Computed values

MS1 gives In3AgLa2 in #156 (at 1.5 gigapascals) (remark: doubtful: the cell isn't fully relaxed) a volume of 26.7 Å³/atom. r²SCAN predicts that AlCu in #99 has a volume of 13.2 Å³/atom. Measurements on AlCu (C2/m) find a volume of 14.03 Å³/atom (diffraction). DFT-LDA gives Al2GaInN4 in #160 (biaxial ε_∥ = -2.4%, (0001) plane) a volume of 11.2 Å³/atom. r²SCAN gives NbNi3 in Pmmn (+2% uniaxial strain along [010]) a volume of 12.1 Å³/atom. In experiments on unstrained NbNi3 (Pmmn), the volume is 12.44 Å³/atom (diffraction). r²SCAN gives Ga2Mg2BaLi2 in #166 a volume of 24.2 Å³/atom. MS-B86bl gives InLa2SrN in #123 a volume of 27.9 Å³/atom. HSE gives SnZrBa2O6 in #225 a volume of 14.3 Å³/atom. GGA-PBEsol predicts that RbMgInCl6 in P312 has a volume of 29.8 Å³/atom. GGA-PBEsol gives Al2Ga2P3Sb in #160 a volume of 22.3 Å³/atom. r2SCAN+D3(BJ) gives cubic zinc monoselenide a volume of 22.4 Å³/atom. In the lab, it shows a volume of 22.76 Å³/atom (diffraction). SevenNet-l3i5 (machine-learned potential) gives Nb5ZrN6 in #155 a volume of 11.3 Å³/atom. GGA-PBEsol gives V2ZrScAs2 in #107 a volume of 16.1 Å³/atom.